Calculated properties

We ran HSE06 on TiGeSi₂O₈ (space group Pm) and found that its theoretical smallest direct gap is 3.003 eV and its hole mass (harmonic mean over directions) is 1.491 m_e.
We ran GW (G0W0@PBE) on Ge2SSe (space group Pmn21) (+1.6% biaxial strain in the (010) plane) and found that its theoretical smallest direct gap is 1.702 eV. In experiments on unstrained Ge2SSe (alloy, Pnma), the smallest direct gap is 1.38 eV (polarised absorption and photoreflectance).
When Ba₂Bi₂O₅ (space group Ima2) (-4.5% biaxial strain parallel to (001)) is calculated with DD-r2SCANH, the theoretical smallest direct gap is 2.724 eV.
When MgIn₂HfO₆ (space group R-3) (lattice fixed to that of MgLa₂HfO₆) is calculated with HSE06, the theoretical smallest direct gap is 3.377 eV.
When ordered PtS₁.₆Se₀.₄ (space group P-3m1) (at a pressure of 0.5 GPa) is calculated with HSE06+D3, the theoretical smallest direct gap is 1.456 eV.
We ran r2SCAN on Ga₃SbAs₂ (space group I-4m2) and found that its theoretical smallest direct gap is 0.428 eV.
We ran TASK on PbZn₃SSe₃ (space group Pmm2) (+1.5% axial strain in the [010] direction) and found that its theoretical smallest direct gap is 2.680 eV.
We ran r2SCANh on C₈H₆N₂O₂S₄ (space group P-1) and found that its theoretical smallest direct gap is 1.957 eV.